DFT results

Calculations on PtCu2O4 (space group I41/a) with PBE yield a DOS near EF (about ±0.4 eV) of 0.562 states/eV per atom.
With optB88-vdW, we obtain for Nb3TaO8 (space group Cmmm) a DOS near EF (about ±0.4 eV) of 0.403 states/eV per atom.
Calculations on ThCr2Si2-type LaCo2P2 (FM) with AM05 yield a DOS near EF (about ±0.4 eV) of 0.793 states/eV per atom, a DOS spin polarization near EF of 12.95 % and a largest local spin magnetic moment μ_spin of 0.325 μB. Measurements on LaCo2P2 (I4/mmm) find an ordered moment of 0.46 μB (single crystal, for Co, 2 K, spontaneous magnetisation per Co).
With PBEsol, we obtain for Co3NiSi8 (space group Cmmm) (-1.6% biaxial strain in the (001) plane) a DOS near EF (about ±0.4 eV) of 0.252 states/eV per atom, an E_strained − E_unstrained of 7.416 meV/atom and a half-trace of the in-plane stress tensor (compression negative) of -5.950 GPa.
Calculations on MoZr5N6 (space group P-6m2) (using the HfZr5N6 cell parameters) with optB88-vdW yield a DOS near EF (about ±0.4 eV) of 0.436 states/eV per atom.
With BLYP, we obtain for Mg5CuO6 (space group Cmmm) a DOS near EF (about ±0.4 eV) of 0.180 states/eV per atom and a largest local spin magnetic moment μ_spin of 0.000 μB.
Calculations on Ta8C5 (space group R-3m) with PBE yield a DOS near EF (about ±0.4 eV) of 0.428 states/eV per atom.
With rev-vdW-DF2, we obtain for Mo4Se3Te5 (space group Pm) (at 4 GPa) (remark: doubtful: the average over energy may be far from the value at the Fermi level itself, and can even change the other way) a DOS near EF (about ±0.4 eV) of 0.347 states/eV per atom.
Calculations on Lu4PdGe8 (space group Pmm2) (at 2.5 GPa) with PBEsol yield a DOS near EF (about ±0.4 eV) of 0.342 states/eV per atom.
With LDA, we obtain for Ge5Si6C5 (space group Cm) (at 8 GPa) a DOS near EF (about ±0.4 eV) of 0.147 states/eV per atom.
With PBE, we obtain for Ru4PtCu4Al3 (space group Cm) (biaxial ε∥ = +2%, (001) plane) a DOS near EF (about ±0.4 eV) of 0.835 states/eV per atom, a DOS spin polarization near EF of -2.05 %, a largest local spin magnetic moment μ_spin of 0.232 μB, an E_strained − E_unstrained of 7.225 meV/atom and a half-trace of the in-plane stress tensor (compression negative) of 3.935 GPa.
With r2SCAN, we obtain for L10 PdAu (space group P4/mmm) (remark: doubtful: the average over energy may be far from the value at the Fermi level itself, and can even change the other way) a DOS near EF (about ±0.4 eV) of 0.635 states/eV per atom.
With PBE+D3(BJ), we obtain for SbB2As3 (space group P-6m2) (biaxial ε∥ = -1%, (0001) plane) (remark: doubtful) a DOS near EF (about ±0.4 eV) of 0.203 states/eV per atom.
Calculations on Na5LiSe6 (space group P-62m) with optB86b-vdW (remark: doubtful: the k-mesh, or the interpolation on it, may be too coarse) yield a DOS near EF (about ±0.4 eV) of 0.263 states/eV per atom.
With PBEsol, we obtain for Ru2WVO8 (space group Cmmm) a DOS near EF (about ±0.4 eV) of 0.568 states/eV per atom.
Calculations on TiMn2 Laves phase ((0001)-plane biaxial strain: +2%, cell clamped out of plane) with PBEsol yield a DOS near EF (about ±0.4 eV) of 1.388 states/eV per atom.
Calculations on Mo3ReS8 (space group Pmm2) (-2% biaxial strain in the (010) plane) with optB88-vdW yield a DOS near EF (about ±0.4 eV) of 0.226 states/eV per atom.
Calculations on Zr4Ti2NbN7 (space group R-3m) (biaxial ε∥ = +1%, (0001) plane) with PBEsol yield a DOS near EF (about ±0.4 eV) of 0.396 states/eV per atom.
With PBEsol, we obtain for CoNiSi4 (space group R-3m) (uniaxial strain ε = -2% along [11-20]) a DOS near EF (about ±0.4 eV) of 0.199 states/eV per atom, an E_strained − E_unstrained of 3.583 meV/atom and a uniaxial stress σ (positive in tension) of -4.375 GPa.
With LAK, we obtain for Hf3Nb5C2N6 (space group Amm2) (biaxial ε∥ = +1%, (001) plane) a DOS near EF (about ±0.4 eV) of 0.312 states/eV per atom.
Calculations on NaGe5 (space group P-421m) (uniaxial strain ε = +1% along [110]) with LDA yield a DOS near EF (about ±0.4 eV) of 0.201 states/eV per atom and a uniaxial stress σ (positive in tension) of 1.303 GPa.
With RPBE, we obtain for a nanosheet of vanadium ditelluride a DOS near EF (about ±0.4 eV) of 0.702 states/eV per atom, a DOS spin polarization near EF of 3.81 % and a largest local spin magnetic moment μ_spin of 0.736 μB.
With TPSS, we obtain for Ti3CN2 (space group C2/c) a DOS near EF (about ±0.4 eV) of 0.335 states/eV per atom.
With GFN1-xTB (tight binding), we obtain for TiW2NbS8 (space group P3m1) (biaxial ε∥ = +2%, (0001) plane) a DOS near EF (about ±0.4 eV) of 0.500 states/eV per atom, an E_strained − E_unstrained of 8.286 meV/atom and a half-trace of the in-plane stress tensor (compression negative) of 3.645 GPa.
Calculations on Tl4AgInH8 (space group Cmmm) with PBE yield a DOS near EF (about ±0.4 eV) of 0.210 states/eV per atom.
With PBEsol, we obtain for BiAsPI (space group P3m1) (at 0.5 GPa) a DOS near EF (about ±0.4 eV) of 0.369 states/eV per atom.
Calculations on NbV3O8 (space group Pmmm) with PBEsol yield a DOS near EF (about ±0.4 eV) of 0.546 states/eV per atom, a DOS spin polarization near EF of 79.29 % and a largest local spin magnetic moment μ_spin of 1.013 μB.
Calculations on VNbO4 (space group Pc) with SCAN yield a DOS near EF (about ±0.4 eV) of 0.160 states/eV per atom, a DOS spin polarization near EF of 86.16 % and a largest local spin magnetic moment μ_spin of 1.735 μB.
With PBE, we obtain for AgTlBi2O7 (space group I-4m2) (at 2.5 GPa) a DOS near EF (about ±0.4 eV) of 0.296 states/eV per atom.
With PBEsol, we obtain for Ca4Al2Mn2O11 (space group P4/mmm) (remark: not the ground state) a DOS near EF (about ±0.4 eV) of 0.078 states/eV per atom, a DOS spin polarization near EF of 70.40 % and a largest local spin magnetic moment μ_spin of 2.581 μB.
With r2SCAN+rVV10, we obtain for SnGeBi4Te8 (space group C2/m) a DOS near EF (about ±0.4 eV) of 0.416 states/eV per atom.
Calculations on Ca3FeN3 (space group P63/m) (biaxial ε∥ = +0.5%, (0001) plane) with r2SCAN yield a DOS near EF (about ±0.4 eV) of 0.221 states/eV per atom and a largest local spin magnetic moment μ_spin of 2.064 μB.